First-principles data

According to PBEsol, W substituting for Ta in HfZrTa<sub>2</sub>Ge<sub>2</sub> (hafnium zirconium tantalum germanide) (I4mm) (1 in every 10 substituted) has a near-Fermi-level density of states (DOS, window half-width ≈ 0.4 eV) of 0.415 states/eV per atom. At the LDA level, the (10-10) surface of TiNi2Si6 (P-3m1) (12.8 Å film) shows a near-Fermi-level density of states (DOS, window half-width ≈ 0.2 eV) of 0.391 states/eV per atom. According to MACE-MPA-0 (machine-learned potential), a neutral Al vacancy in intermetallic CrAl (P4/nmm) (Al-rich limit, 32-atom supercell) has an E<sub>f</sub> of 1.63 eV. According to HISS, Sn substituting for vanadium (site 1 of 2) in SrNb<sub>2</sub>V<sub>2</sub>O<sub>11</sub> (strontium niobium vanadium oxide) (Cm) (1 in every 4 substituted) has a theoretical largest E<sub>g</sub> near the Fermi energy of 3.399 eV, a theoretical HOMO-LUMO gap of 3.399 eV, a net spin magnetic moment per cell of 1 μ_B and a max. atomic spin moment m<sub>s</sub> of 0.863 μ_B. Experiment gives undoped SrNb2V2O11 (Cm) a band gap of 2.01 eV (powder, UV-vis diffuse reflectance). At the PBEsol level, the intermetallic Co<sub>5</sub>CuGa<sub>4</sub> (110) surface (P4/mmm) (6.0 Å thick film) shows a surface energy of 1.89 J m-2. According to LDA, Cd substituting for Pd in intermetallic ScPd<sub>2</sub>Cu (P4/mmm) (1 in every 16 substituted) (remark: doubtful: it includes the strain energy of another functional's geometry) has a substitution energy E<sub>sub</sub> of 2.43 eV. At the r²SCAN level, DyCo₂Si₂ (I4/mmm, no. 139) shows a theoretical energy band gap of 0.00 eV. According to PBEsol, Al substituting for Sn in intermetallic Au<sub>8</sub>Sn (I4/mmm) (1 in every 8 substituted) has a substitution energy E<sub>sub</sub> of -0.72 eV. At the rev-vdW-DF2 level, a neutral Se vacancy (site 8 of 8) in Pt<sub>5</sub>SSe<sub>8</sub>Te (P3m1) (45-atom supercell) shows a near-Fermi-level density of states (DOS, window half-width ≈ 0.4 eV) of 0.269 states/eV per atom. At the LDA level, the (010) surface of HgZn4S2Te3 (Cm) (8.3 Å film) shows an electron affinity χ of 3.72 eV. According to r²SCAN, P substituting for S (next to 6 Sr) in Sr<sub>3</sub>CaS<sub>4</sub> (strontium calcium sulfide) (P4/mmm) (1 in every 16 substituted) has a unit-cell edge length a of 4.229 Å, a cell parameter along the c axis of 11.96 Å, an average distance from the impurity site to the 6 nearest atoms of 3.040 Å and a change in cell volume per atom of 0.703 %. At the r²SCAN level, a neutral Pd-on-Te antisite in MgPd5Te (P4/mmm) (28-atom cell, from the pure elements) shows an E<sub>f</sub> of 2.58 eV. At the r2SCAN+rVV10 level, the (001) surface of γ-LiFeO2 (I41/amd) (6.1 Å film) (remark: doubtful: it includes the strain energy of another functional's geometry) shows a surface energy of 1.14 J m-2. According to r2SCAN+D3(BJ)-ATM+SOC, Nb substituting for Ti (site 2 of 2) in Ta<sub>5</sub>Ti<sub>3</sub>C<sub>8</sub> (tantalum titanium carbide) (C222) (1 in every 6 substituted) has a near-Fermi-level density of states (DOS, window half-width ≈ 0.4 eV) of 0.295 states/eV per atom. According to HISS, the (110) surface of Pb<sub>4</sub>CdS<sub>5</sub> (lead cadmium sulfide) (I4) (19.4 Å thick film) has a valence band maximum below the vacuum level of 5.07 eV. At the PBEsol level, a neutral Al vacancy (next to 2 N) in Al<sub>4</sub>Ga<sub>4</sub>N<sub>5</sub>As<sub>3</sub> (Cm) (32-atom supercell) shows a near-Fermi-level density of states (DOS, window half-width ≈ 0.4 eV) of 0.159 states/eV per atom. According to PET-OMat-S (machine-learned potential), the neutral Tc self-interstitial in CsTcCl<sub>6</sub> (cesium technetium chloride) (R-3m) (32-atom supercell, referenced to the pure elements) has an E<sub>f</sub> of 0.47 eV. According to LDA, the Y<sub>3</sub>PSb<sub>2</sub> (110) surface (I4/mmm) (11.9 Å thick film) (remark: doubtful: it includes the strain energy of another functional's geometry) has a surface energy of 0.75 J m-2. According to BEEF-vdW, ZrTa3Ga2 (Fmm2) (remark: doubtful: it includes the strain energy of another functional's geometry) has an E<sub>form</sub> of -0.26 eV/atom. According to mBEEF, CoMgLiNaF<sub>6</sub> (R3) (remark: doubtful: the cell isn't fully relaxed) has a max. atomic spin moment m<sub>s</sub> of 2.754 μ_B. According to PBEsol, a neutral As vacancy (site 3 of 4) in Ga3BAs4 (P3m1) (32-atom cell) has a near-Fermi-level density of states (DOS, window half-width ≈ 0.4 eV) of 0.122 states/eV per atom. According to PBEsol, CuNi<sub>5</sub>Se<sub>8</sub> (copper nickel selenide) (F-43m) has a near-Fermi-level density of states (DOS, window half-width ≈ 0.4 eV) of 0.633 states/eV per atom. According to PBEsol, a slab model of the (001) surface of Ti<sub>3</sub>Zn<sub>2</sub>O (titanium zinc oxide) (~8 Å thick, indexed on the ordered crystal's axes) has a unit-cell edge length a of 9.544 Å, a b of 9.544 Å, a mean nearest-neighbor separation of 2.163 Å and a thickness between the outermost atoms of 7.601 Å. At the r2SCAN+SOC level, Cd substituting for Ag in intermetallic Zr<sub>2</sub>AgIn (P4/mmm) (1 in every 8 substituted) shows a near-Fermi-level density of states (DOS, window half-width ≈ 0.4 eV) of 0.766 states/eV per atom. According to SevenNet-l3i5 (machine-learned potential), Sc<sub>3</sub>AgRh<sub>2</sub>Ge<sub>3</sub> (scandium silver rhodium germanide) (Amm2) (remark: doubtful: the cell and its end members may not have kept one structure) has an excess enthalpy over a mechanical mixture of P-62m ScRhGe and P-62m ScAgGe of 14.16 meV per atom. At the HSE06 level, Ba<sub>2</sub>Se<sub>3</sub> (barium selenide) (Cmc2<sub>1</sub>) (remark: doubtful: it includes the strain energy of another functional's geometry) shows an E<sub>form</sub> of -1.75 eV/atom. At the HSE03 level, Mg substituting for Nb in 1T-NbS2 (P-3m1) (11.1% Mg) shows a near-Fermi-level density of states (DOS, window half-width ≈ 0.4 eV) of 0.370 states/eV per atom. According to LDA, the (101) surface of Mg4SnSb (P4/mmm) (7.8 Å film) has a near-Fermi-level density of states (DOS, window half-width ≈ 0.2 eV) of 0.238 states/eV per atom. According to rVV10, a neutral Te vacancy (site 8 of 8) in Pd<sub>3</sub>Ti<sub>2</sub>Te<sub>8</sub>Se<sub>2</sub> (P3m1) (45-atom supercell, referenced to the pure elements) has an E<sub>f</sub> of 1.47 eV. According to PBEsol+DMFT, Mn4Pt2CuAg (C222) (remark: not the ground state) has a highest long-lived on-site d-electron moment in the paramagnetic (PM) phase of 3.884 μ_B and a largest instantaneous d-electron local moment of 3.981 μ_B. At the r²SCAN level, a neutral Rh-on-Sb antisite in Zr6RhSb2 (P31m) (27-atom cell) shows a near-Fermi-level density of states (DOS, window half-width ≈ 0.4 eV) of 0.835 states/eV per atom. According to r²SCAN, the intermetallic Ba<sub>2</sub>Au<sub>6</sub>ZnGa (11-20) surface (R-3m) (10.3 Å thick film) has a surface energy of 0.63 J m-2.